At the PBEsol level, monoclinic Au5Ga2Pb2 [C2/m] shows a computed band gap of 0.0 eV.
At the HSE06 level, the (110) surface of Ti3WCo2 [P4/mmm] (8.6 Å film) shows a computed band gap of 0.0 eV.
At the TASK level, orthorhombic perovskite ZnGeO3 shows a computed band gap of 3.3 eV.
At the MVS level, orthorhombic La2Ru2Al [Immm] shows a computed band gap of 0.0 eV.
At the r2SCAN level, tetragonal Au5Cu4(001) surface [I4/mmm] (3.6 Å thick layer) shows a computed band gap of 0.0 eV.
According to HSE06, LuCuO2 [R-3m] has a computed band gap of 3.9 eV.
At the HISS level, a (100) thin film of Sc4Ga2O (~8 Å thick, indexed on the ordered crystal's axes, outermost Sc replaced by Lu) shows a computed band gap of 0.0 eV.
At the HISS level, the (11-20) surface of CsMnBiCl6 [P312] (3.4 Å film) shows a computed band gap of 4.0 eV.
At the HSE12s level, tetragonal MnAuZn2(100) surface [I-4m2] (4.0 Å thick layer) shows a computed band gap of 0.0 eV.
According to HISS, tetragonal NiAl5(110) surface [P4/mmm] (3.9 Å thick layer) has a computed band gap of 0.0 eV.
According to r2SCAN, monoclinic SrMg5Te2Se4 [C2] has a computed band gap of 2.0 eV.
According to r2SCAN, cubic Cu3IrIn8 [Pm-3m] has a computed band gap of 0.0 eV.
At the vdW-DF2 level, tetragonal YPd3Au4(100) surface [I4/mmm] (10.2 Å thick layer) shows a computed band gap of 0.0 eV.
At the HISS+SOC level, monoclinic Y2Pt2In3(110) surface [C2/m] (11.9 Å thick layer) shows a computed band gap of 0.0 eV.
According to HSE12s, the (110) surface of HfNbTi3C5 [I4mm] (4.4 Å film) has a computed band gap of 0.0 eV.
At the HSE12s+SOC level, tetragonal SrGaAlS4 [P4/nbm] shows a computed band gap of 3.8 eV.
At the HSE06 level, monoclinic Pt5Cu7(010) surface [C2/m] (4.0 Å thick layer) shows a computed band gap of 0.0 eV.
According to PBEsol, monoclinic Rb2IrO2F4(110) surface [C2/m] (15.5 Å thick layer) has a computed band gap of 0.0 eV.
At the PBEsol+DMFT level, tetragonal Ti3Pd2(110) surface [P4/mmm] (4.0 Å thick layer) shows a computed band gap of 0.0 eV.
At the HSE06 level, monoclinic YInSe3(010) surface [P21/m] (4.1 Å thick layer) shows a computed band gap of 2.5 eV.
According to BEEF-vdW, cubic Fr2PdBr6 [Fm-3m] has a computed band gap of 0.9 eV.
At the HISS level, a (100) thin film of KGeF3 (thickness ≈ 14 Å, indices referred to the ordered cell) shows a computed band gap of 4.9 eV.
At the HSE06 level, orthorhombic Ni3Al(001) surface [Pmmn] (12.8 Å thick layer) shows a computed band gap of 0.0 eV. As measured, bulk Ni3Al (phase not stated) has a band gap of 0 eV (metallic, no gap).
According to HSE06, monoclinic Ge4S2SeTe(010) surface [P21/m] (9.8 Å thick layer) has a computed band gap of 0.9 eV.
According to HSE06, cubic ZnO2(001) surface (4.9 Å thick layer) has a computed band gap of 3.9 eV. Experiment gives ZnO2 (Pa-3) a band gap of 4.6 eV (nanostructure, optical absorption).
According to r2SCAN, hexagonal Hf6Si2P(10-10) surface [P-62m] (12.4 Å thick layer) has a computed band gap of 0.0 eV.
At the HSE06+D3 level, rhombohedral Cu2SnCl6 [R-3] shows a computed band gap of 2.3 eV.
According to PBEsol, triclinic Cu2ZnGeS2Te2 [P1] (remark: doubtful: the gap is so narrow that the bands may be crossed or inverted) has a computed band gap of 0.1 eV.
According to PBEsol+D3(BJ), monoclinic Ga3AlBAs5(010) surface [Cm] (3.9 Å thick layer) has a computed band gap of 1.6 eV.
At the BEEF-vdW level, monoclinic LaYSi2O7 [C2] shows a computed band gap of 4.5 eV.
At the LDA level, tetragonal RuPtNi2 [P4/mmm] shows a computed band gap of 0.0 eV.
According to r2SCAN+rVV10, hexagonal Y2RhGa3(10-10) surface [P63/mmc] (9.4 Å thick layer) has a computed band gap of 0.0 eV.